* VCoSi [P6_3mc]: DFT-r2SCAN lattice constant a 3.847 Å, lattice constant c 5.679 Å, density 6.295 g/cm³, mean distance to the nearest neighbour 2.317 Å
* RuCoNiAl3 [P4mm], (110) in-plane biaxial strain of +1%: DFT-r2SCAN lattice constant a 2.934 Å, lattice constant c 8.595 Å, density 6.723 g/cm³, mean distance to the nearest neighbour 2.495 Å, shortest distance from Ni to its first shell of neighbours 2.489 Å, longest distance from Ni to its first shell of neighbours 2.934 Å
* AgAlSe2 [P3m1]: DFT-r2SCAN lattice constant a 3.720 Å, lattice constant c 7.133 Å, density 5.688 g/cm³, mean distance to the nearest neighbour 2.548 Å, shortest distance from Ag to its first shell of neighbours 2.538 Å, longest distance from Ag to its first shell of neighbours 2.792 Å [observed: AgAlSe2 (chalcopyrite, I-42d): density 5.07 g/cm³ (X-ray)]
* Sr2CaInN [P4/mmm]: DFT-r2SCAN lattice constant a 5.320 Å, lattice constant c 4.886 Å, density 4.133 g/cm³, mean distance to the nearest neighbour 2.764 Å
* Pt2AuZn3 [P4/mmm]: DFT-PBEsol lattice constant a 2.839 Å, lattice constant c 10.75 Å, density 15.01 g/cm³, mean distance to the nearest neighbour 2.663 Å
* AsP [P-3m1]: r²SCAN+D3(BJ) lattice constant a 3.435 Å, lattice constant c 8.983 Å, density 3.830 g/cm³, mean distance to the nearest neighbour 2.368 Å, shortest distance from P to its first shell of neighbours 2.368 Å, longest distance from P to its first shell of neighbours 2.368 Å
* BaSr3SbBr5 [Imm2], (010) in-plane biaxial strain of -1.6%: DFT-r2SCAN lattice constant a 4.706 Å, lattice constant b 8.770 Å, lattice constant c 17.89 Å, density 4.144 g/cm³, mean distance to the nearest neighbour 3.128 Å, shortest distance from Sb to its first shell of neighbours 3.218 Å
* K2NaI2Br [Immm]: DFT-r2SCAN lattice constant a 4.685 Å, lattice constant b 6.909 Å, lattice constant c 14.31 Å, density 3.119 g/cm³, mean distance to the nearest neighbour 3.237 Å
* antifluorite Mg2Si: DFT-HSE06 lattice constant a 6.329 Å, density 2.009 g/cm³, mean distance to the nearest neighbour 2.741 Å, shortest distance from Mg to its first shell of neighbours 2.741 Å, longest distance from Mg to its first shell of neighbours 2.741 Å [observed: a = 6.338 Å (antifluorite, 298 K), density 1.94 g/cm³ (300 K)]
* Ca2SiTe4 [I-42m]: DFT-r2SCAN lattice constant a 7.626 Å, lattice constant c 10.15 Å, density 3.481 g/cm³, mean distance to the nearest neighbour 2.678 Å, mean distance from Ca to its 4 nearest neighbours 3.073 Å
* FeSi [Pm-3m], at 3 GPa: DFT-r2SCAN lattice constant a 2.719 Å, density 6.937 g/cm³, mean distance to the nearest neighbour 2.354 Å, shortest distance from Fe to its first shell of neighbours 2.354 Å, longest distance from Fe to its first shell of neighbours 2.354 Å, change in volume -1.090 % [observed: FeSi (P213) at ambient pressure: density 6.16 g/cm³ (X-ray); FeSi (Pm-3m): a = 2.77 Å (film, X-ray diffraction)]
* akimotoite (MgSiO3), uniaxial [0001] strain of +3%: DFT-r2SCAN lattice constant a 4.714 Å, lattice constant c 13.94 Å, density 3.728 g/cm³, mean distance to the nearest neighbour 1.817 Å, shortest distance from Si to its first shell of neighbours 1.771 Å, longest distance from Si to its first shell of neighbours 1.829 Å [observed: unstrained MgSiO3 (akimotoite, R-3): density 3.8 g/cm³; unstrained MgSiO3 (ilmenite type, R-3): a = 4.728, c = 13.559 Å]
* TiNbAlC [P-3m1]: DFT-r2SCAN lattice constant a 3.078 Å, lattice constant c 13.87 Å, density 5.247 g/cm³, mean distance to the nearest neighbour 2.329 Å
* D03-ordered Fe3Al: DFT-r2SCAN lattice constant a 5.786 Å, density 6.669 g/cm³, mean distance to the nearest neighbour 2.506 Å [observed: a = 5.812 Å (cubic), density 6.7 g/cm³]
* Mg3TaN3 [Cmcm], (100) in-plane biaxial strain of +2%: DFT-r2SCAN lattice constant a 7.687 Å, lattice constant b 10.81 Å, lattice constant c 4.514 Å, density 5.239 g/cm³, mean distance to the nearest neighbour 2.015 Å, shortest distance from N to its first shell of neighbours 1.914 Å
* sinoite (Si2N2O): DFT-r2SCAN lattice constant a 8.888 Å, lattice constant b 5.501 Å, lattice constant c 4.856 Å, density 2.803 g/cm³, mean distance to the nearest neighbour 1.663 Å [observed: a = 8.872, b = 5.492, c = 4.849 Å (diffraction, on the paper's own axes), density 2.84 g/cm³ (sinoite, calculated from X-ray cell)]
* L21 ZrCu2In, under 2 GPa pressure: DFT-PBEsol lattice constant a 6.315 Å, density 8.785 g/cm³, mean distance to the nearest neighbour 2.735 Å, shortest distance from Zr to its first shell of neighbours 2.735 Å, longest distance from Zr to its first shell of neighbours 2.735 Å, change in volume -1.450 % [observed: ZrCu2In (Fm-3m) at ambient pressure: a = 6.338 Å]
* ZrIn2Ga [I4/mmm], at 1 GPa: DFT-r2SCAN lattice constant a 4.093 Å, lattice constant c 9.746 Å, density 7.944 g/cm³, mean distance to the nearest neighbour 2.894 Å, shortest distance from Ga to its first shell of neighbours 2.894 Å, longest distance from Ga to its first shell of neighbours 3.182 Å
* SrOBr [C2/m], under 1.5 GPa pressure: r²SCAN+D3(BJ) lattice constant a 6.214 Å, lattice constant b 5.158 Å, lattice constant c 8.226 Å, density 4.625 g/cm³, mean distance to the nearest neighbour 2.308 Å, shortest distance from Br to its first shell of neighbours 2.965 Å
* Ba2InO3Br [P4/nmm], (001) in-plane biaxial strain of +2%: DFT-r2SCAN lattice constant a 4.346 Å, lattice constant c 15.29 Å, density 5.950 g/cm³, mean distance to the nearest neighbour 2.440 Å, shortest distance from In to its first shell of neighbours 2.075 Å, longest distance from In to its first shell of neighbours 2.197 Å
* wurtzite CdSe [P6_3mc], uniaxial [11-20] strain of -1.5%: DFT-r2SCAN lattice constant a 4.348 Å, lattice constant c 7.102 Å, density 5.530 g/cm³, mean distance to the nearest neighbour 2.650 Å, shortest distance from Se to its first shell of neighbours 2.650 Å, longest distance from Se to its first shell of neighbours 2.658 Å [observed: unstrained CdSe (cadmoselite, P63mc): density 5.6738 g/cm³ (X-ray density); unstrained CdSe (wurtzite, P63mc): a = 4.298, c = 7.002 Å (298 K, X-ray diffraction)]
* In5Ga3P8 [R3m]: DFT-r2SCAN lattice constant a 4.055 Å, lattice constant c 79.81 Å, density 4.519 g/cm³, mean distance to the nearest neighbour 2.450 Å
* Y2Pt2Sn [Immm]: DFT-r2SCAN lattice constant a 4.535 Å, lattice constant b 5.764 Å, lattice constant c 8.396 Å, density 10.39 g/cm³, mean distance to the nearest neighbour 2.787 Å
* In2GaP2Sb [Cm]: DFT-r2SCAN lattice constant a 13.99 Å, lattice constant b 4.197 Å, lattice constant c 5.976 Å, density 5.039 g/cm³, mean distance to the nearest neighbour 2.492 Å, β of the conventional cell 114.9 °
* InAl2N3 [P3m1], under 1.5 GPa pressure: DFT-r2SCAN lattice constant a 3.217 Å, lattice constant c 8.005 Å, density 4.878 g/cm³, mean distance to the nearest neighbour 1.913 Å, shortest distance from Al to its first shell of neighbours 1.848 Å, longest distance from Al to its first shell of neighbours 1.952 Å
* VMn3Ga2C2 [P3m1]: DFT-r2SCAN lattice constant a 2.908 Å, lattice constant c 12.58 Å, density 6.837 g/cm³, mean distance to the nearest neighbour 2.161 Å
* ordered Ba0.5Sr0.5SeO3 [R-3], uniaxial [1-100] strain of +1%: DFT-r2SCAN lattice constant a 5.903 Å, lattice constant c 17.99 Å, density 4.420 g/cm³, mean distance to the nearest neighbour 1.895 Å, shortest distance from Ba to its first shell of neighbours 2.798 Å, longest distance from Ba to its first shell of neighbours 2.808 Å
* RbScO2 [P6_3/mmc], under 1.5 GPa pressure: DFT-HSE06 lattice constant a 3.236 Å, lattice constant c 12.71 Å, density 4.679 g/cm³, mean distance to the nearest neighbour 2.319 Å, shortest distance from Sc to its first shell of neighbours 2.152 Å, longest distance from Sc to its first shell of neighbours 2.152 Å [observed: RbScO2 (β, P63/mmc) at ambient pressure: a = 3.25, c = 12.79 Å (X-ray diffraction)]
* ScCoFeGe2 [F222]: DFT-r2SCAN (remark: doubtful: a missing or small moment may come from starting with too little spin, or none) lattice constant a 5.494 Å, lattice constant b 5.496 Å, lattice constant c 9.712 Å, density 6.908 g/cm³, mean distance to the nearest neighbour 2.426 Å, mean distance from Fe to its 4 nearest neighbours 2.280 Å
* Ta2O5 [Cmmm], at 6 GPa: DFT-HSE06 lattice constant a 3.802 Å, lattice constant b 12.91 Å, lattice constant c 3.825 Å, density 7.817 g/cm³, mean distance to the nearest neighbour 1.916 Å, shortest distance from Ta to its first shell of neighbours 1.882 Å [observed: Ta2O5 (phase not stated) at ambient pressure: density 8.2 g/cm³ (given as specific gravity)]
* AlBN2 [P-4m2]: DFT-r2SCAN lattice constant a 2.797 Å, lattice constant c 8.200 Å, density 3.406 g/cm³, mean distance to the nearest neighbour 1.713 Å, shortest distance from Al to its first shell of neighbours 1.829 Å, longest distance from Al to its first shell of neighbours 1.836 Å
* NaCdPS4 [I-4]: DFT-r2SCAN lattice constant a 6.428 Å, lattice constant c 9.032 Å, density 2.622 g/cm³, mean distance to the nearest neighbour 2.218 Å